Computed values

Task: estimate the PBEsol result for ilmenite-type MnGeO3 (space group R-3) (-1.2% uniaxial strain along [0001]) (remark: doubtful: differences from other cells or methods may come from unequal k-meshes, smearings or other settings).
Answer: maximum local spin moment 3.950 Bohr magnetons
Measurements on unstrained MnGeO3 (R-3) find an ordered moment of 4.6 μB (for Mn, 4.2 K, time-of-flight neutron powder diffraction).

Task: estimate the PET-OMAD-S (machine-learned potential) result for tetragonal Al2Ga4ScYN8 (space group #119).
Answer: formation enthalpy -0.98 eV atom⁻¹

Q: What does r2SCAN give for tetragonal Mo3Nb3C4 (space group #99) ((001) plane strained biaxially by +1.6%)?
A: The lattice parameter a is 3.183 Å, the unit-cell edge length c is 12.41 Å, the ρ is 8.113 g/cc, the mean NN distance is 2.089 Å, the minimum first-shell coordination distance d_min of Nb is 2.105 Å and the longest center-to-vertex distance in the Nb coordination polyhedron is 2.252 Å.

Task: estimate the PBE+U result for orthorhombic VAgCs2O4 (space group #36).
Answer: lattice parameter a 6.271 Å, lattice parameter b 13.22 Å and unit-cell edge length c 8.497 Å

Task: estimate the PET-OMAD-S+D3(BJ) (machine-learned potential) result for trigonal PbSi5C6 (space group #156) (remark: without LO-TO splitting).
Answer: top zone-centre optical mode 915 cm-1

Q: What does WC give for a 2D form of Bi2Te2Se (strained +0.8% along both in-plane axes)?
A: The electron band mass is 0.09 m0.

Q: What does PBEsol give for wurtzite ZnSe (space group P63mc) (+2% biaxial strain in the (0001) plane)?
A: The lattice strain Δd/d0 of the (0001) planes is -1.190 %.

Task: estimate the r2SCAN result for tetragonal IrO2 (iridium oxide) (space group #136) (-1% [001] uniaxial strain).
Answer: lowest zone-center optical phonon frequency (negative if imaginary) 174.9 cm-1